formula; space group; system; functional; result; observed
BiVO4; P21/m; -; DFT (PBE); average volume per atom 16.4 A^3/atom; BiVO4 (Pbcn): volume = 13.51 Å³/atom (diffraction)
TlLaF₆; C2, #5; -; DFT (r2SCAN); net magnetic moment μ 0.00 μB/atom; -
Cu₇O₈; Fmmm, #69; -; DFT (r2SCAN); enthalpy of formation -0.68 eV per atom; -
CaMnSb₂; P4/nmm, #129; -; DFT (r2SCAN); "highest magnetic moment on any atom 4.11 μ_B; magnetization 0.00 T; modulus of the electron spin polarization P(EF) 0.0 %; energetic preference for ferromagnetism over the lowest-lying alternative ordering -314 meV per magnetic atom"; -
YScS₃; Pnma, #62; -; HSEsol; enthalpy of formation -2.29 eV per atom; -
CrS; I4/mmm; -; r2SCAN+rVV10; enthalpy of formation -0.64 eV per atom; CrS (phase not stated): formation enthalpy = -155.7 kJ/mol (298 K)
Na2VBr2Cl2; Cmmm; -; r2SCAN+U; calculated energy gap 3.19 eV; -
Er₄Rh₇Sn₆; Im3̄m, #229; -; DFT (PBE); "G 66.5 GPa; elastic modulus 169 GPa"; -
LiCoP₃O₉; P2₁2₁2₁, #19; element: Li; r2SCAN+U; hull distance of the fully Li-depleted structure 18 meV atom⁻¹; -
Cu₃(OH)₂F₄; P2₁/c, #14; -; DFT (r2SCAN); "crystal density 4.49 g/cc; energy above the lowest-energy combination of other phases -5 meV atom⁻¹; cohesive energy (E_coh) 3.78 eV per atom"; -
Cs₂SbBr₆; Fm3̄m, #225; -; HSEsol; calculated energy gap 0.00 eV; -
Ta₂ICl; P6̄, #174; -; r2SCAN+rVV10; "crystal density 7.72 g/cc; energy above the lowest-energy combination of other phases 416 meV atom⁻¹; cohesive energy (E_coh) 5.21 eV per atom; total density of states (TDOS) at EF 0.18 per eV per atom"; -
Ca₄CoO₅; P2₁/m, #11; -; DFT (r2SCAN); calculated minimum direct band gap 1.28 eV; -
CdF₂; R3̄m, #166; -; r2SCAN+rVV10; enthalpy of formation -2.44 eV per atom; CdF2 (Fm-3m): formation enthalpy = -700.4 kJ/mol, or -2.42 eV/atom (298 K, fluorine bomb calorimetry)
Na₂LuBiS₄; I4̄m2, #119; -; r2SCAN+rVV10; net magnetic moment μ 0.00 μB/atom; -
Zr₅ZnGa₂; I4/mcm, #140; -; DFT (r2SCAN); enthalpy of formation -0.47 eV per atom; -